Nb2Te3O11 (P21212): theory against experiment

Volume. Calculations give 15.48 Å³/atom with DFT (r2SCAN). Measurements give 15.03 Å³/atom (diffraction).